Compound & Symmetry & System & Theory & Remark & Result & expt. \\
\hline
CdBr2 & R-3m & sheet, 2 layers & HSE06+D3 & - & theoretical smallest direct gap 4.328 eV; hole mass (harmonic mean over directions) 1.085 m_e & - \\
orthorhombic Zr2CuSi4 & Cmcm & Hf_Zr (10-fold site), 25% Hf & HSE06 hybrid DFT & - & density of states within about 0.4 eV of the Fermi level 0.217 states/eV per atom & - \\
orthorhombic TiW3 & Immm & - & HSEsol & - & density of states within about 0.2 eV of the Fermi level 0.609 states/eV per atom; mean Fermi velocity 5.066 10⁵ m/s & - \\
Ta2MoGa & P4/mmm & Sn substituting for Ga, 1 in 8 & BEEF-vdW & - & substitution energy 0.96 eV & - \\
LuScS2Br2 & Pmm2 & - & rVV10 & without LO-TO splitting & highest zone-center phonon frequency 324 cm⁻¹ & - \\
LaYPS & R3m & (11-20) surface, 10.1 Å film & r2SCAN meta-GGA & - & mean distance to the nearest neighbour 2.777 Å; distance between the film's outermost nuclei 8.277 Å; shortest distance between two atoms 2.643 Å & - \\
chalcopyrite magnesium silicon phosphide & I-42d & Rh_Si, 1 in 10 & r2SCAN meta-GGA & - & substitution energy 1.64 eV & - \\
monoclinic lutetium orthovanadate & C2/c & Ru_Lu, 1 in 4 & r2SCAN meta-GGA & doubtful & theoretical widest gap near the Fermi level 0.651 eV & undoped LuVO4 (I41/amd): band gap 3.76 eV (optical absorption) \\
orthorhombic VNbO4 & Cmm2 & (100) face, 9.9 Å film & HSE06 hybrid DFT & - & density of states within about 0.2 eV of the Fermi level 0.125 states/eV per atom; spin polarisation near the Fermi level 40.32 %; largest spin moment on one atom 1.668 μB & - \\
monoclinic Ba2ThCu2S5 & C2/m & (010) face, 4.1 Å film & DFT (PBEsol) & - & surface energy 0.63 J/m² & - \\
Co2AlGe2 & - & (0001)-oriented film, about 9 Å thick (on the ordered crystal's own axes), with Sn for the outermost Ge & SCAN+rVV10 & - & density of states within about 0.2 eV of the Fermi level 0.623 states/eV per atom & - \\
rhombohedral Al4C3 & R-3m & W substituting for Al (4-fold site), 1 in 28 & HSE06 hybrid DFT & - & theoretical widest gap near the Fermi level 1.143 eV; theoretical gap between filled and empty levels 0.000 eV; net spin moment of the cell 1 μB; largest spin moment on one atom 0.862 μB & undoped Al4C3 (R-3m): band gap 2.3 eV (single crystal, optical absorption) \\
rhombohedral ordered Ga0.4Al0.6As0.4Sb0.6 & R3m & (11-20) face, 4.2 Å film & r2SCAN meta-GGA & - & theoretical smallest direct gap 1.863 eV & - \\
triclinic ZnVO3 & P-1 & (001) face, 5.0 Å film & HSE06 hybrid DFT & - & surface energy 0.47 J/m² & - \\
Mo2AlC & R3m & B substituting for C, 25% B & HSE06 hybrid DFT & - & density of states within about 0.4 eV of the Fermi level 0.379 states/eV per atom & - \\
In17BiAs18 & R3m & - & r2SCAN meta-GGA & - & theoretical gap between filled and empty levels 0.000 eV & - \\
tetragonal Pt2CuAl & P4/mmm & Ta_Al, 1 in 8 & optPBE-vdW & - & substitution energy 0.90 eV & - \\
trigonal In6N3PAs2 & P31m & (10-10) face, 5.8 Å film & r2SCAN+D4 & - & ionization potential 5.22 eV & - \\
trigonal HfZrCN & P3m1 & neutral V_N (next to 6 Zr), 32-atom cell, from the pure elements & OFR2 & doubtful: it includes the strain energy of another functional's geometry & formation energy 3.08 eV & - \\
HfTaNb4N6 & P-6m2 & - & optB88-vdW & - & density of states within about 0.4 eV of the Fermi level 0.248 states/eV per atom & - \\
orthorhombic Hf2PdSi2 & Immm & (100) face, 3.8 Å film & DFT (PBEsol) & - & work function 4.05 eV & - \\
InAlBSb3 & Cm & - & r2SCAN meta-GGA & doubtful: the gap is so narrow that the bands may be crossed or inverted & theoretical band gap 0.02 eV & - \\
tetragonal Co4PdSe8 & I-4m2 & - & DFT (PBEsol) & - & density of states within about 0.4 eV of the Fermi level 0.552 states/eV per atom & - \\
La4AgZn2Al & R-3m & - & DFT (PBEsol) & - & density of states within about 0.2 eV of the Fermi level 0.970 states/eV per atom; shear modulus (Hill average) 23.23 GPa; Young's modulus (Hill average) 60.97 GPa; elastic constant C11 95.23 GPa; elastic constant C12 37.81 GPa; elastic constant C13 29.26 GPa & - \\
tetragonal PtPd4Ni4 & I4/mmm & neutral O_i, 27-atom cell, from the pure elements & r2SCAN meta-GGA & - & formation energy 0.07 eV & - \\
tetragonal SrY2Sn9 & P4/mmm & Al_Sn (site 1 of 4), 1 in 18 & HSE06 hybrid DFT & - & density of states within about 0.4 eV of the Fermi level 0.402 states/eV per atom & - \\
orthorhombic Au4CuGa & Cmmm & (010) face, 10.9 Å film & DFT (PBEsol) & - & theoretical band gap 0.00 eV & - \\
orthorhombic CaCu2O3 & Pmmn & Ge_Cu, 1 in 16 & DFT (PBEsol) & - & density of states within about 0.4 eV of the Fermi level 0.297 states/eV per atom & - \\
CsCN5O2 & Cc & - & HSE06 hybrid DFT & - & theoretical band gap 4.47 eV & - \\
HfV2P & Cmcm & neutral V vacancy, 24-atom cell & DFT-LDA & - & density of states within about 0.4 eV of the Fermi level 0.791 states/eV per atom & - \\
monoclinic VSnSe4 & C2/m & atomically thin sheet, 1 layer & HSE06+D3(BJ) & - & largest spin moment on one atom 1.598 μB & - \\
L12 TaIr3 & Pm-3m & Pt_Ir, 1 in 24 & HSE06 hybrid DFT & - & density of states within about 0.4 eV of the Fermi level 0.224 states/eV per atom & - \\